Computed values

monoclinic Pb7O4(BO3)Br3 in C2/c, #15; revTPSS; unit cell dimension a: 16.246 Å; cell parameter along the b axis: 8.986 Å; unit cell dimension c: 21.425 Å; unit cell parameter beta: 97.41 deg
orthorhombic SrZrO3 (SZO) in Pnma, #62, geometry optimized with r2SCAN; an optimally tuned hybrid with spin-orbit coupling; calculated energy band gap: 6.04 eV
Ba2V2Te2O11 in P21/m; LAK; E_form: -2.40 eV/atom
elpasolite cesium silver bismuth bromide; r2SCAN0; volume per atom: 36.3 Å³/atom
triclinic NaYbP2S6 in P-1, #2; HSE06+D3; volume per atom: 20.7 Å³/atom
LaOBr in P4/nmm, on the r2SCAN structure; PBE0; calculated energy band gap: 6.02 eV [measured: band gap = 5.35 eV (powder, diffuse reflectance)]
tetragonal thallium indium diselenide in I4/mcm, #140, geometry from r2SCAN plus rVV10 nonlocal correlation; DD-r2SCANH with spin-orbit coupling; calculated energy band gap: 1.21 eV [measured: band gap = 1.2 eV (indirect)]
sulvanite Cu3VS4 in P-43m; r2SCAN+D4; calculated energy band gap: 1.20 eV [measured: band gap = 1.3 eV (infrared absorption edge)]
rock-salt europium telluride in Fm-3m, #225; DFT-r2SCAN; unit cell dimension a: 6.561 Å [measured: a = 6.603 Å (NaCl type)]
CuSe3Br in Pmna; MS2; volume per atom: 26.1 Å³/atom [measured: volume = 24.80 Å³/atom (diffraction)]
spinel ZnCr2S4 in Fd-3m; DFT-PBEsol; isotropic modulus of rigidity: 39.5 GPa; E (polycrystalline average): 104 GPa; Poisson's ratio (polycrystalline average): 0.320; C11: 143 GPa; C12: 73.6 GPa; C13: 73.6 GPa
cubic Co3Al2Si3O12 in Ia-3d, #230; vdW-DF2; E_form: -2.43 eV/atom